Simulation summary

PET-MAD-S 1.6 (machine-learned potential) gives In2SbCl in P-6m2 (remark: doubtful: it includes the strain energy of another functional's geometry) a formation energy per atom of -0.3 eV/atom.
PBE gives GeSiCSn in R3m (+2% uniaxial strain along [0001]) an average DOS within approximately ±0.2 eV of the Fermi level of 0.060 states/eV per atom, an elastic strain energy of 4.404 meV/atom and an axial stress under uniaxial loading (tensile positive) of 3.743 GPa.
PBEsol predicts that CrMnO4 in P21/m (uniaxial [001] strain of +0.8%) has a mean atomic volume of 10 Å³/atom. As measured, unstrained CrMnO4 (Cmcm) has a volume of 12.84 Å³/atom (298 K, diffraction).
rSCAN predicts that SrIn2Se4 in Cccm has a hole eff. mass (directional harmonic avg.) of 0.703 m0.
MACE-MPA-0 (machine-learned potential) gives GeAs2S2Te2 in Imm2 a mean atomic volume of 25 Å³/atom.
r²SCAN gives cubic ReO3 in Pm-3m (+2% uniaxial strain along [001]) (remark: doubtful) an average DOS within approximately ±0.2 eV of the Fermi level of 0.223 states/eV per atom.
revTPSS gives ZrAl in P4/mmm an average DOS within approximately ±0.2 eV of the Fermi level of 0.741 states/eV per atom and an average Fermi velocity of 4.913 10⁵ m/s.
SevenNet-l3i5 (machine-learned potential) predicts that PbHf3Se8 in Cmmm (+1.5% uniaxial strain along [010]) has an elastic strain energy of 1.499 meV/atom and an axial stress under uniaxial loading (tensile positive) of 1.125 GPa.
r²SCAN gives Na3Sb in Pmm2 (uniaxial [010] strain of +2.4%) an a-axis lattice constant of 3.447 Å, a b of 5.541 Å, a unit-cell parameter c of 5.993 Å, a density ρ of 2.767 g/cm^3, a ⟨dNN⟩ of 3.278 Å and a shortest bond length from Na to its first coordination sphere of 3.225 Å. Experiment gives unstrained Na3Sb (hexagonal, P63/mmc) a density of 2.67 g/cm³ (calculated density).
PBE+D3(BJ) predicts that KO4Cl in F-43m has a mean atomic volume of 18 Å³/atom. Measurements on it find a volume of 17.37 Å³/atom (diffraction).
PBE predicts that LaCoZn in Pnma has a max. atomic spin moment ms of 0.000 μ_B.
PET-OMat-S (machine-learned potential) predicts that Mg3Zn2S5 in Immm (uniaxial [010] strain of -2%) has a mean atomic volume of 17 Å³/atom.
PBEsol gives Ni4SiPd3 in Pm (using the Ni4SiGe3 cell parameters) an average DOS within approximately ±0.2 eV of the Fermi level of 1.204 states/eV per atom, a near-EF spin polarization of -23.86 % and a max. atomic spin moment ms of 0.361 μ_B.
rev-vdW-DF2 predicts that Mo2S2SeTe in P3m1 has a mean atomic volume of 20 Å³/atom.
PBEsol predicts that WMo3 in Cmmm (uniaxial [010] strain of -3%) has a d_max from W to its first coordination shell of 2.752 Å and a mean lateral strain ε_lat of 1.004 %.
SevenNet-l3i5 (machine-learned potential) predicts that Cu2GaAlO4 in P-3m1 has a lowest zone-centre optic mode frequency (negative when imaginary) of 61.03 cm⁻¹.